Simulation summary

GeSi2N4 [Pm] (+2% uniaxial strain along [010], other dimensions held) was studied in HSE06+D3(BJ), where its calculated Eg (direct) equals 5.340 eV. LaYO₃ (lanthanum yttrium oxide) [Cm, no. 8] was studied in HSE06@PBE, where its calculated Eg (direct) equals 5.500 eV. Si₃Sn [P4̄m2, no. 115] was studied in HSE03, where its calculated Eg (direct) equals 0.915 eV. In₂GaAlO₆ (indium gallium aluminum oxide) [Cm, no. 8] (under +6.75% shear between [100] and [010]) was studied in HSE06@PBE, where its calculated Eg (direct) equals 3.162 eV. CdGeSb₂Te₅ [P3m1, no. 156] (ε_biax = +2% in the (0001) plane) was studied in DFT (LDA), where its calculated Eg (direct) equals 0.267 eV. An atomically thin sheet of GaTlSSe was studied in hybrid DFT (HSE06), where its calculated Eg (direct) equals 1.158 eV. Within PBE+D3, Pb₂Cs₂Cl₃Br₃ [P4̄m2, no. 115] (pressurized to 4 GPa) is found to have a calculated Eg (direct) of 1.200 eV. Experiment gives CsPbBr1.5Cl1.5 (alloy, Pnma) at ambient pressure a band gap of 2.72 eV. double perovskite WMgSr₂O₆ [I4/m, no. 87] (pressurized to 20 GPa) was studied in HSE06@PBE, where its calculated Eg (direct) equals 4.971 eV. In the lab, WMgSr2O6 (I4/m) at ambient pressure shows a band gap of 3.6 eV (powder, diffuse reflectance). A sheet of InAsSTe2 was studied in DFT-PBE (remark: doubtful: the gap is so narrow that the bands may be crossed or inverted), where its calculated Eg (direct) equals 0.426 eV. Within HSE06@PBE, wurtzite ZnO [P6₃mc, no. 186] (uniaxial strain ε = -1.6% along [11̄00]) is found to have a calculated Eg (direct) of 2.438 eV. Measurements on unstrained ZnO (wurtzite, P63mc) find a band gap of 3.2 eV. Within HSE06@PBE, MgCdZnO₃ (magnesium cadmium zinc oxide) [P3m1, no. 156] is found to have a calculated Eg (direct) of 1.960 eV. Within hybrid DFT (HSE06), alpha-Si₃N₄ (ε_biax = -2% in the (0001) plane) is found to have a calculated Eg (direct) of 6.543 eV. Experimentally, unstrained Si3N4 (P31c) has an optical gap of 5.6 eV (powder, diffuse reflectance edge). Within PBE0@PBE, LiF2H [R-3m] (+1% biaxial strain in the (0001) plane) is found to have a calculated Eg (direct) of 11.02 eV. zinc-blende GaAs [F-43m] (+1.5% shear strain between [110] and [001]) was studied in HSE06@PBE, where its calculated Eg (direct) equals 1.198 eV. Experiment gives unstrained GaAs (cubic, F-43m) a band gap of 1.42 eV (direct). Within DFT (r2SCAN), ZnMg₂Se₂S [Cmc2₁, no. 36] (using the Mg₂CdSe₂S cell parameters) is found to have a calculated Eg (direct) of 2.772 eV. Within DFT (r2SCAN), α-GaN is found to have a calculated Eg (direct) of 2.335 eV. Experiment gives GaN (P63mc) a band gap of 3.42 eV (wurtzite). Within PBE0@PBE, LaLuTaNbO8 [P2] is found to have a calculated Eg (direct) of 6.457 eV. Within HSE06@PBE, ZnMgGe₂O₆ [R3, no. 146] ((0001) plane strained biaxially by +4.5%, remaining dimensions unchanged) is found to have a calculated Eg (direct) of 3.805 eV. KNbO₃ (potassium niobium oxide) [Pm3̄m, no. 221] was studied in GW (G0W0@PBEsol), where its calculated Eg (direct) equals 3.293 eV. Within GLLB-SC, GeSi₄C₅ [I4̄, no. 82] is found to have a calculated Eg (direct) of 3.201 eV. Within GW (G0W0@PBE), rock-salt KCl (ε_biax = -1.2% in the (001) plane) is found to have a calculated Eg (direct) of 7.922 eV. Experimentally, unstrained KCl (rocksalt, Fm-3m) has a band gap of 8.4 eV. Within DFT (r2SCAN), BaTi₂O₅ (barium titanium oxide) [C2/m, no. 12] ((001) plane strained biaxially by +3%, remaining dimensions unchanged) is found to have a calculated Eg (direct) of 2.661 eV. Within DFT (r2SCAN), cubic TiCdO₃ is found to have a calculated Eg (direct) of 1.277 eV. When TiCdO3 (Pnma) is measured, the band gap is 2.8 eV (powder, diffuse reflectance). Within PBE0@PBE, MgZnO2 [R-3m] (-2.4% biaxial strain in the (0001) plane, other dimensions held) is found to have a calculated Eg (direct) of 5.607 eV. When MgZnO2 (alloy, P63mc) is measured, the band gap is 4.5 eV (film).